Calculated properties

compound  symmetry  case  measured  functional  average volume per atom [Å³/atom]
BaZnCO3F2  P63/m  +3% biaxial strain in the (10-10) plane  unstrained BaZnCO3F2 (P63/m): volume = 12.56 Å³/atom (diffraction)  PET-OMat-S (machine-learned potential)  13.8
InGaAlAs3  Cm  -  -  PBEsol  24.4
SrAl2ZrO6  R32  -  -  MACE-MPA-0+D3(BJ) (machine-learned potential)  10.3
CoNi3Si8  Cmmm  +3% uniaxial strain along [001]  -  PBE  13.3